Calculated properties

Calculations on MgCdCu2O4 in Pm with PET-OMat-S (machine-learned potential) yield a shear modulus (Hill average) of 21.28 GPa and a Young's modulus (Hill average) of 59.71 GPa.
With GFN1-xTB (tight binding), we obtain for Ga2InP2As in Imm2 a shear modulus (Hill average) of 32.79 GPa and a Young's modulus (Hill average) of 84.74 GPa.
With MACE-MPA-0 (machine-learned potential), we obtain for AuNiIn8 in C222 a shear modulus (Hill average) of 9.08 GPa, a Young's modulus (Hill average) of 25.41 GPa, a Poisson's ratio (Hill average) of 0.400, a longitudinal speed of sound in a polycrystal of 2.604 km/s, a transverse speed of sound in a polycrystal of 1.065 km/s and an elastic Debye temperature of 123.8 K.
With PET-MAD-S 1.6+D3(BJ) (machine-learned potential), we obtain for Li3BiSe3 in R3c a shear modulus (Hill average) of 16.38 GPa, a Young's modulus (Hill average) of 40.68 GPa, an elastic constant C11 of 53.54 GPa, an elastic constant C12 of 21.71 GPa, an elastic constant C13 of 11.86 GPa and an elastic constant C33 of 42.46 GPa.
Calculations on SrCaZr2O6 in Fm-3m with MACE-MPA-0 (machine-learned potential) yield a shear modulus (Hill average) of 84.49 GPa, a Young's modulus (Hill average) of 215.4 GPa, an elastic constant C11 of 322.2 GPa, an elastic constant C12 of 77.73 GPa, an elastic constant C44 of 65.73 GPa and a Poisson's ratio (Hill average) of 0.275.
With GFN1-xTB (tight binding), we obtain for TiMoS4 in P-6m2 (remark: doubtful: it relaxed to a cell whose proportions differ from the given one's by over 8%) a shear modulus (Hill average) of 18.41 GPa, a Young's modulus (Hill average) of 49.62 GPa, an elastic constant C11 of 138.8 GPa, an elastic constant C12 of 49.63 GPa and an elastic constant C13 of 15.20 GPa.
Calculations on Ga2AlAs2Bi in I-4m2 (on the lattice of Ga2AlAs2Sb) with PET-MAD-S 1.6 (machine-learned potential) yield a shear modulus (Hill average) of 36.55 GPa, a Young's modulus (Hill average) of 92.72 GPa, an elastic constant C11 of 119.5 GPa, an elastic constant C12 of 31.38 GPa, an elastic constant C13 of 50.83 GPa and an elastic constant C33 of 95.26 GPa.
Calculations on HgZnSSe in P4/mmm with PET-OMat-S (machine-learned potential) yield a shear modulus (Hill average) of 27.17 GPa, a Young's modulus (Hill average) of 71.12 GPa, an elastic constant C11 of 102.8 GPa, an elastic constant C12 of 43.65 GPa, an elastic constant C13 of 41.52 GPa and an elastic constant C33 of 98.84 GPa.
Calculations on Co2PtNi in Cmmm with PET-OMat-S (machine-learned potential) yield a shear modulus (Hill average) of 100.1 GPa, a Young's modulus (Hill average) of 253.0 GPa, a Poisson's ratio (Hill average) of 0.263, a longitudinal speed of sound in a polycrystal of 4.979 km/s, a transverse speed of sound in a polycrystal of 2.823 km/s and an elastic Debye temperature of 405.1 K.
With PW91, we obtain for GaAlAsSb in P3m1 (remark: doubtful) a shear modulus (Hill average) of 29.19 GPa, a Young's modulus (Hill average) of 73.89 GPa, an elastic constant C11 of 90.68 GPa, an elastic constant C12 of 38.47 GPa, an elastic constant C13 of 24.09 GPa and an elastic constant C33 of 119.3 GPa.
With PET-OMAD-S (machine-learned potential), we obtain for Hf4MoTa5Si6 in P3 a shear modulus (Hill average) of 79.68 GPa, a Young's modulus (Hill average) of 207.7 GPa, an elastic constant C11 of 309.8 GPa, an elastic constant C12 of 148.3 GPa, an elastic constant C13 of 79.57 GPa and an elastic constant C33 of 348.8 GPa.
As measured, Co (Fm-3m) has a Young's modulus of 199.7 GPa (β (fcc), 298 K), a C11 of 225 GPa (298 K), a C12 of 160 GPa (298 K), a C44 of 92 GPa (298 K) and a Poisson's ratio of 0.337 (β (fcc), 298 K). As measured, Co (P63/mmc) has a shear modulus of 75 GPa. With CHGNet 0.3.0 (machine-learned potential), we obtain for fcc cobalt a shear modulus (Hill average) of 45.79 GPa, a Young's modulus (Hill average) of 122.0 GPa, an elastic constant C11 of 146.2 GPa, an elastic constant C12 of 108.3 GPa, an elastic constant C44 of 81.51 GPa and a Poisson's ratio (Hill average) of 0.332.
Calculations on PbSn in F-43m with PET-OMat-S (machine-learned potential) yield a shear modulus (Hill average) of 10.09 GPa, a Young's modulus (Hill average) of 27.24 GPa, an elastic constant C11 of 37.62 GPa, an elastic constant C12 of 26.42 GPa and an elastic constant C44 of 14.96 GPa.
Calculations on Hf3Ge3N8 in R-3m with MACE-MPA-0 (machine-learned potential) yield a shear modulus (Hill average) of 111.1 GPa, a Young's modulus (Hill average) of 283.4 GPa, an elastic constant C11 of 391.2 GPa, an elastic constant C12 of 127.3 GPa, an elastic constant C13 of 114.7 GPa and an elastic constant C33 of 399.5 GPa.
With PET-OMat-S (machine-learned potential), we obtain for In7AlP8 in P-42m a shear modulus (Hill average) of 32.90 GPa, a Young's modulus (Hill average) of 83.72 GPa, an elastic constant C11 of 90.05 GPa, an elastic constant C12 of 46.88 GPa, an elastic constant C13 of 46.83 GPa and an elastic constant C33 of 90.20 GPa.
Calculations on ZnCd2 in I4/mcm with PET-OMAD-S (machine-learned potential) yield a shear modulus (Hill average) of 9.77 GPa, a Young's modulus (Hill average) of 27.90 GPa, an elastic constant C11 of 77.54 GPa, an elastic constant C12 of 64.30 GPa, an elastic constant C13 of 45.06 GPa and an elastic constant C33 of 118.7 GPa.
With GFN1-xTB (tight binding), we obtain for SiGe3 in P-4m2 a shear modulus (Hill average) of 35.74 GPa, a Young's modulus (Hill average) of 92.09 GPa, an elastic constant C11 of 124.5 GPa, an elastic constant C12 of 38.90 GPa, an elastic constant C13 of 54.56 GPa and an elastic constant C33 of 107.8 GPa.
Calculations on TiTaRu2 in P4/mmm with MACE-MPA-0 (machine-learned potential) yield a shear modulus (Hill average) of 58.77 GPa, a Young's modulus (Hill average) of 162.2 GPa, an elastic constant C11 of 324.5 GPa, an elastic constant C12 of 159.5 GPa, an elastic constant C13 of 203.1 GPa and an elastic constant C33 of 249.2 GPa.
In experiments on CdTe (F-43m), the shear modulus is 14.2 GPa and the Young's modulus is 38.1 GPa (literature aggregate value). Calculations on wurtzite cadmium telluride with PBE yield a shear modulus (Hill average) of 12.62 GPa, a Young's modulus (Hill average) of 34.10 GPa, an elastic constant C11 of 55.81 GPa, an elastic constant C12 of 32.15 GPa and an elastic constant C13 of 26.59 GPa.
Measurements on TiC (Fm-3m) find a shear modulus of 186 GPa (single crystal, 298 K), a Young's modulus of 448 GPa (298 K), a C11 of 514.5 GPa, a C12 of 113 GPa (NaCl structure), a C44 of 178 GPa (single crystal, 298 K) and a Poisson's ratio of 0.19 (face centered cubic). Calculations on rocksalt titanium monocarbide in Fm-3m with GFN1-xTB (tight binding) yield a shear modulus (Hill average) of 140.1 GPa, a Young's modulus (Hill average) of 358.8 GPa, an elastic constant C11 of 463.2 GPa, an elastic constant C12 of 177.4 GPa, an elastic constant C44 of 138.2 GPa and a Poisson's ratio (Hill average) of 0.281.
With PET-OMat-S (machine-learned potential), we obtain for Fe2CoMn in Cmcm a shear modulus (Hill average) of 140.9 GPa and a Young's modulus (Hill average) of 311.9 GPa.
Calculations on ScInN2 in P3m1 with PBEsol yield a shear modulus (Hill average) of 47.02 GPa, a Young's modulus (Hill average) of 126.8 GPa, an elastic constant C11 of 224.9 GPa, an elastic constant C12 of 124.3 GPa and an elastic constant C13 of 106.7 GPa.
With PET-MAD-S 1.6 (machine-learned potential), we obtain for K2NiF4-type Rb2MgF4 in I4/mmm a shear modulus (Hill average) of 25.01 GPa, a Young's modulus (Hill average) of 63.54 GPa, an elastic constant C11 of 89.16 GPa, an elastic constant C12 of 29.41 GPa, an elastic constant C13 of 24.28 GPa and an elastic constant C33 of 81.22 GPa.
Experimentally, ZnSe (F-43m) has a shear modulus of 29.1 GPa, a Young's modulus of 66 GPa (single crystal), a Poisson's ratio of 0.298 (isotropic average of measured elastic constants) and a longitudinal speed of sound of 4.37 km/s. With PBEsol, we obtain for zinc(II) selenide (ZnSe) a shear modulus (Hill average) of 28.82 GPa, a Young's modulus (Hill average) of 75.37 GPa, an energy relative to the wurtzite structure of -4.36 meV/atom, a Poisson's ratio (Hill average) of 0.308 and a longitudinal speed of sound in a polycrystal of 4.406 km/s.
Calculations on rocksalt tin arsenide with PET-MAD-S 1.6 (machine-learned potential) yield a shear modulus (Hill average) of 36.10 GPa, a Young's modulus (Hill average) of 92.19 GPa, an elastic constant C11 of 138.9 GPa, an elastic constant C12 of 33.74 GPa, an elastic constant C44 of 27.95 GPa and a Poisson's ratio (Hill average) of 0.277.
With PBE, we obtain for InGaAsBi in Pmm2 (on the lattice of InGaAsSb) a shear modulus (Hill average) of 19.61 GPa and a Young's modulus (Hill average) of 52.27 GPa.
Calculations on CaMg2Sb2 in P-3m1 with PET-OMAD-S (machine-learned potential) yield a shear modulus (Hill average) of 26.56 GPa, a Young's modulus (Hill average) of 65.18 GPa, an elastic constant C11 of 78.44 GPa, an elastic constant C12 of 27.06 GPa, an elastic constant C13 of 21.19 GPa and an elastic constant C33 of 65.09 GPa.
In experiments on GaAs (F-43m), the shear modulus is 46.6 GPa, the Young's modulus is 120 GPa (zincblende), the C11 is 118.8 GPa (zinc blende), the C12 is 53.8 GPa (zincblende, 300 K, recommended value) and the C44 is 59.4 GPa (zinc blende, 300 K). Calculations on gallium(III) arsenide (GaAs) with PBE+D3(BJ) yield a shear modulus (Hill average) of 41.89 GPa, a Young's modulus (Hill average) of 104.2 GPa, an elastic constant C11 of 106.4 GPa, an elastic constant C12 of 48.72 GPa and an elastic constant C44 of 53.82 GPa.
With SevenNet-0 (machine-learned potential), we obtain for CdZnSi2O6 in C2/c a shear modulus (Hill average) of 39.96 GPa, a Young's modulus (Hill average) of 102.8 GPa, a Poisson's ratio (Hill average) of 0.286, a longitudinal speed of sound in a polycrystal of 5.363 km/s, a transverse speed of sound in a polycrystal of 2.937 km/s and an elastic Debye temperature of 427.9 K.
Experimentally, SiO2 (P41212) has a shear modulus of 39.1 GPa (α-cristobalite, 298 K, isotropic average), a Young's modulus of 65 GPa (low cristobalite, 296 K), a C11 of 59.4 GPa (Brillouin scattering), a C12 of 3.8 GPa (single crystal, Brillouin scattering), a C13 of -4.4 GPa (Brillouin scattering) and a C33 of 42.4 GPa (Brillouin scattering). With BKS (force field), we obtain for α-cristobalite silicon dioxide in P41212 a shear modulus (Hill average) of 39.74 GPa, a Young's modulus (Hill average) of 74.77 GPa, an elastic constant C11 of 67.33 GPa, an elastic constant C12 of 10.67 GPa, an elastic constant C13 of 1.66 GPa and an elastic constant C33 of 44.36 GPa.
With PET-OMat-S (machine-learned potential), we obtain for ThBi2 in P4/nmm a shear modulus (Hill average) of 24.23 GPa, a Young's modulus (Hill average) of 64.35 GPa, an elastic constant C11 of 96.59 GPa, an elastic constant C12 of 66.80 GPa, an elastic constant C13 of 39.51 GPa and an elastic constant C33 of 84.45 GPa.
Calculations on Hg2ZnSTe2 in P3m1 with Stillinger-Weber (force field) yield a shear modulus (Hill average) of 14.76 GPa, a Young's modulus (Hill average) of 40.50 GPa, an elastic constant C11 of 66.86 GPa, an elastic constant C12 of 42.13 GPa, an elastic constant C13 of 42.96 GPa and an elastic constant C33 of 89.31 GPa.